DFT results

- stannite Cu2CdSnSe4 (I-42m), -2.4% biaxial strain in the (100) plane: TPSSh computed smallest direct gap 0.311 eV; vs observed: unstrained Cu2CdSnSe4 (I-42m): band gap 0.89 eV
- Ag2BiAsO6 (C2), +2.4% uniaxial strain along [100], other dimensions held: r2SCAN lowest optical phonon at the zone centre (negative if imaginary) 61.53 cm⁻¹
- Sr2YNbO6 (C2/m): PBEsol shear modulus (Hill average) 67.77 GPa, Young's modulus (Hill average) 176.2 GPa, Poisson's ratio (Hill average) 0.300, longitudinal speed of sound in a polycrystal 6.627 km/s, transverse speed of sound in a polycrystal 3.542 km/s
- SrCa3Pb2Sn2O12 (P1): HSE06 (remark: doubtful) hole mass (harmonic mean over directions) 1.082 m_e
- TiMo3S2Se6 (P3m1): HSE06+D3(BJ) computed band gap 0.00 eV
- MnInNO (Pmc21), constrained to the MgInNO lattice: HSE06 net magnetic moment 1.25 μB/atom
- KTlH2Cl4 (I422): HSE06 computed band gap 5.19 eV
- L12 Ni3Fe, (001) biaxial strain, ε = -1.2%: PBEsol (remark: without LO-TO splitting) highest zone-center phonon frequency 298 cm-1